We ran DFT (PBEsol) on Cu3AlTe4 (I-42m) and found that its density of states within about 0.2 eV of the Fermi energy is 0.588 states/eV per atom. When orthorhombic palladium selenide Pd3Se (Cmcm, no. 63) is calculated with AM05, the density of states within about 0.2 eV of the Fermi energy is 0.439 states/eV per atom. We ran SOGGA on RuSi (P21/c) and found that its density of states within about 0.2 eV of the Fermi energy is 0.521 states/eV per atom. We ran DFT-LDA on cubic intermetallic SrMgAl4 (F-43m, no. 216) and found that its density of states within about 0.2 eV of the Fermi energy is 0.474 states/eV per atom. We ran DFT-LDA on HgPbMn2Te4 (C2/m) and found that its density of states within about 0.2 eV of the Fermi energy is 0.450 states/eV per atom, its spin polarization near the Fermi level is 40.22 % and its largest single-site spin moment (m_max) is 4.229 μ_B. We ran r2SCAN+SOC on tetragonal copper gallium telluride CuGa2Te4 (P-42m, no. 111) and found that its density of states within about 0.2 eV of the Fermi energy is 0.468 states/eV per atom and its E − E(Fmm2) is 3.34 meV per atom. We ran rev-vdW-DF2 on hexagonal arsenic monoselenide (AsSe) (P63/mmc, no. 194) (at 4.5 GPa) (remark: doubtful) and found that its density of states within about 0.2 eV of the Fermi energy is 0.576 states/eV per atom. We ran MS2 on Au3Cu2 (P-3m1) and found that its density of states within about 0.2 eV of the Fermi energy is 0.330 states/eV per atom. We ran DFT-LDA on tetragonal AuPdSrAsSb (P4/nmm, no. 129) and found that its density of states within about 0.2 eV of the Fermi energy is 0.349 states/eV per atom. We ran HSE06 hybrid DFT on Pd4Ni4Pt (I4/mmm) and found that its density of states within about 0.2 eV of the Fermi energy is 0.392 states/eV per atom, its spin polarization near the Fermi level is -46.89 % and its largest single-site spin moment (m_max) is 1.199 μ_B. When tetragonal niobium germanide Nb3Ge2 (P4/mbm, no. 127) is calculated with DFT-LDA, the density of states within about 0.2 eV of the Fermi energy is 0.632 states/eV per atom. When CrCaO3 (orthorhombic GdFeO3-type perovskite, Pnma) is measured, the ordered moment is 1.38 μB (powder, for Cr, 1.8 K, zero-field muon spin rotation). When cubic CrCaO3 is calculated with r2SCAN+rVV10 (remark: not the ground state), the density of states within about 0.2 eV of the Fermi energy is 0.726 states/eV per atom, the spin polarization near the Fermi level is 100 % and the largest single-site spin moment (m_max) is 1.743 μ_B. When monoclinic intermetallic Pd4Cu3Sn2 (C2/m, no. 12) (-1% biaxial strain in the (100) plane) is calculated with r2SCAN+D3(BJ)-ATM, the density of states within about 0.2 eV of the Fermi energy is 0.266 states/eV per atom, the energy relative to the unstrained structure is 2.360 meV per atom and the average in-plane stress (σ_xx + σ_yy)/2 (tensile > 0) is -2.414 GPa. When tetragonal intermetallic Fe5Ga (P4/mmm, no. 123) (on the lattice of Fe5Si) is calculated with DFT-LDA, the density of states within about 0.2 eV of the Fermi energy is 0.946 states/eV per atom, the spin polarization near the Fermi level is -10.62 % and the largest single-site spin moment (m_max) is 2.377 μ_B. When Al (P6/mmm) is calculated with r2SCAN meta-GGA, the density of states within about 0.2 eV of the Fermi energy is 0.384 states/eV per atom, the mean carrier speed at the Fermi energy is 15.00 10⁵ m/s, the elastic tensor component C11 is 119.2 GPa, the elastic tensor component C12 is 81.90 GPa, the elastic tensor component C13 is 40.36 GPa and the elastic tensor component C33 is 169.6 GPa. We ran WC on hexagonal molybdenum aluminum nitride Mo2AlN (P63/mmc, no. 194) (-1% biaxial strain in the (11-20) plane) and found that its density of states within about 0.2 eV of the Fermi energy is 0.746 states/eV per atom.